Computed values

formula  space group  system  method  remark  result  lab value
BaIrSiO6  P312  -  PBEsol  doubtful  G_Hill 39.37 GPa; isotropic Young's modulus in the Voigt–Reuss–Hill (VRH) scheme 105.7 GPa; single-crystal elastic constant C11 224.1 GPa; single-crystal elastic constant C12 124.8 GPa; single-crystal elastic constant C13 61.00 GPa; single-crystal elastic constant C33 131.1 GPa  -
Mg3Pd6Ag2Au  C2/m  -  MVS  -  electronic DOS in a window of about ±0.4 eV centered on the Fermi energy 0.295 states/eV per atom  -
tin monoarsenide  P6_3/mmc  -  WC  -  electronic DOS in a window of about ±0.2 eV centered on the Fermi energy 0.279 states/eV per atom  -
ZrHf2SSe5  P3m1  -  r²SCAN+rVV10  -  length of lattice vector a 3.746 Å; unit cell dimension c 18.43 Å; theoretical density 6.487 g/cm3; mean nearest-neighbour (NN) spacing 2.648 Å; shortest Se–neighbor distance in the first coordination shell 2.667 Å; distance from Se to its farthest first-shell neighbor 2.698 Å  -
TaNO  I4_1md  ε_biax = -3% in the (001) plane  HSE06  -  theoretical E_g^dir 3.309 eV  unstrained TaNO (C2/m): smallest direct gap = 2.59 eV (powder, optical)
Al5As2Sb3  I-4m2  -  r²SCAN-L  -  theoretical electronic band gap 1.34 eV  -
Li3TaSe4  P-43m  -  r²SCAN  doubtful  average electron effective mass 1.64 m₀  -
NaScO2  P6_3/mmc  -  r²SCAN  -  low-frequency dielectric constant 14.7  -